{"compound": "lithium hexahydridoplatinate(IV)", "space_group": "Fm3̄m, #225", "system": "uniaxial strain ε = -2% along [110]", "method": "GGA-PBEsol", "elastic strain energy [meV/atom]": 0.853, "uniaxial stress σ (positive in tension) [GPa]": -1.458}
{"compound": "F₃GaV", "space_group": "Pm3̄m, #221", "system": "(001) biaxial strain, ε∥ = +2%, ε⊥ = 0", "method": "PBEsol+DMFT", "largest persistent d-electron local moment in the paramagnet [μB]": 2.952, "maximum short-time (τ = 0) d-shell moment [μB]": 2.992}
{"compound": "ordered Ta₀.₅Nb₀.₅Mo₆", "space_group": "R3̄, #148", "system": "(0001) biaxial strain, ε∥ = +1.5%, ε⊥ = 0", "method": "HSE", "D(E) averaged from about 0.4 eV below to about 0.4 eV above EF [states/eV per atom]": 0.418}
{"compound": "Ag4ZnCdO8", "space_group": "F-43m", "method": "GGA-PBEsol", "average volume per atom [Å3/atom]": 12.9}
{"compound": "Co₂Ga₄IrPd", "space_group": "C2, #5", "method": "HSE", "net magnetic moment μ [μB/atom]": 0.37}
{"compound": "C₄H₆N₆O₃", "space_group": "C2/c, #15", "system": "(001) biaxial strain, ε∥ = +2.4%, ε⊥ = 0", "method": "HSE06+D3", "average nearest-neighbor distance ⟨dNN⟩ [Å]": 1.144, "minimum distance from O to its nearest neighbors [Å]": 0.990, "d_max from O to its first coordination shell [Å]": 1.352}
{"compound": "F₂GaMoO", "space_group": "P4/mmm, #123", "method": "vdW-DF-cx", "remark": "doubtful", "formation energy from the elements [eV atom⁻¹]": -1.61}
{"compound": "Co₄PtTi₅", "space_group": "P4/mmm, #123", "method": "GGA-PBEsol", "crystal density [g/cc]": 8.482, "average nearest-neighbor distance ⟨dNN⟩ [Å]": 2.550, "lattice parameter a [Å]": 2.879, "lattice parameter c [Å]": 15.83, "mean distance d_avg of the 14 nearest atoms from the Pt site [Å]": 2.897}
{"compound": "FeTa₇", "space_group": "Im3̄m, #229", "method": "PET-OMat-S (machine-learned potential)", "remark": "without LO-TO splitting", "maximum zone-center phonon frequency (no LO-TO splitting) [1/cm]": 179}
{"compound": "Hf2FeN", "space_group": "R-3m", "method": "GGA-PBEsol", "formation energy from the elements [eV atom⁻¹]": -0.93}
{"compound": "Mg₃SSe₂", "space_group": "P3m1, #156", "method": "HSE", "remark": "doubtful: it includes the strain energy of another functional's geometry", "formation energy from the elements [eV atom⁻¹]": -1.45}
{"compound": "CuDy₂Ga", "space_group": "P4/mmm, #123", "method": "GGA-PBEsol", "remark": "not the ground state", "lattice parameter a [Å]": 3.452, "lattice parameter c [Å]": 7.056, "crystal density [g/cc]": 9.052, "average nearest-neighbor distance ⟨dNN⟩ [Å]": 2.992, "minimum distance from Cu to its nearest neighbors [Å]": 2.972, "d_max from Cu to its first coordination shell [Å]": 2.972}
{"compound": "CH₇P₇O₄", "space_group": "Pc, #7", "system": "3 GPa", "method": "HSE06+D3(BJ)", "calculated smallest valence-to-conduction band gap at the same k-point [eV]": 2.060}
{"compound": "vanadium(III) bromide", "space_group": "C2/m, #12", "system": "ferromagnetic", "method": "sX-LDA", "calculated electronic band gap [eV]": 2.21}
{"compound": "Al₅IrTi₄", "space_group": "P4/mmm, #123", "method": "GGA-PBEsol", "C33 [GPa]": 172.8, "C44 [GPa]": 119.4, "ν (Hill average)": 0.251, "polycrystalline P-wave velocity [km s⁻¹]": 6.552, "transverse sound velocity vt of the polycrystalline aggregate [km s⁻¹]": 3.779, "Debye temperature (elastic) [K]": 501.8}
{"compound": "Sc3UCo6Ge2", "space_group": "P3m1", "system": "+3% biaxial strain in the (0001) plane", "method": "PBEsol+SOC", "average volume per atom [Å3/atom]": 14.2}
{"compound": "Co₃Fe₂MnNi₂", "space_group": "P4̄m2, #115", "system": "using the MnCo₃Pt₂Ni₂ cell parameters", "method": "GGA-PBEsol", "net magnetic moment μ [μB/atom]": 1.87}
{"compound": "Mn3Al3SiGe2", "space_group": "Aem2", "method": "r²SCAN", "remark": "doubtful", "directional harmonic mean hole mass ⟨1/mh*⟩⁻¹ [m0]": 1.032}
{"compound": "AlAsGaSb", "space_group": "Pmm2, #25", "method": "GGA-PBEsol", "median optical transition energy E_med [eV]": 3.411}
{"compound": "BiCl₆CoRb", "space_group": "P312, #149", "system": "ferromagnetic", "method": "mTASK", "net magnetic moment μ [μB/atom]": 0.33}
{"compound": "zirconium(IV) sulfide", "space_group": "P6₃mc, #186", "system": "(0001) biaxial strain, ε∥ = +1%, ε⊥ = 0", "method": "DSH", "calculated smallest valence-to-conduction band gap at the same k-point [eV]": 2.729}
{"compound": "O₃VY", "space_group": "Pm3̄m, #221", "experiment": "O3VY (low-temperature perovskite phase (below 75 K), Pnma): ordered moment 1.72 μB (single crystal, for V, neutron diffraction magnetic refinement)", "method": "v2-sregTM", "remark": "doubtful", "maximum local spin moment [μB]": 1.471}
{"compound": "Sc2GaSb", "space_group": "Cmcm", "system": "-3.6% uniaxial strain along [001]", "method": "r²SCAN", "calculated electronic band gap [eV]": 0.00}
{"compound": "AgSi₂Zr", "space_group": "P4/nmm, #129", "method": "HSE", "average volume per atom [Å3/atom]": 16.9}
{"compound": "Al₃Co₅", "space_group": "Cmmm, #65", "method": "r²SCAN", "remark": "doubtful", "formation energy from the elements [eV atom⁻¹]": -0.41}
{"compound": "CoHfPd₂", "space_group": "P4/mmm, #123", "method": "MACE-MPA-0 (machine-learned potential)", "formation energy from the elements [eV atom⁻¹]": -0.58}
{"compound": "Ba₃HfP₆Zr₂", "space_group": "C2/m, #12", "method": "HISS", "calculated electronic band gap [eV]": 0.00}
{"compound": "S₆Te₂W₃Zr", "space_group": "Imm2, #44", "system": "+2% uniaxial deformation along [001], cell otherwise fixed", "method": "optB88-vdW", "calculated electronic band gap [eV]": 0.00}
{"compound": "Pb3P2Se6", "space_group": "P-3", "system": "+2% uniaxial strain along [1-100]", "method": "HSE", "average volume per atom [Å3/atom]": 29.0}
{"compound": "α-nickel molybdate", "space_group": "C2/m, #12", "method": "PBEsol+SOC", "net magnetic moment μ [μB/atom]": 0.33}
{"compound": "NbO₃Pb", "space_group": "Pm3̄m, #221", "method": "GGA-PBEsol", "softest optical mode frequency at q = 0 (negative if unstable) [1/cm]": 34.74, "optical reflectance for 589 nm light [%]": 18.73, "refractive index at a wavelength of 589 nm": 0.607, "extinction coefficient κ (λ = 589 nm)": 0.637, "refractive index at a wavelength of 193 nm": 2.471, "extinction coefficient κ (λ = 193 nm)": 2.077}
{"compound": "Nb₃O₈Pd", "space_group": "Cm, #8", "method": "GGA-PBEsol", "formation energy from the elements [eV atom⁻¹]": -2.20}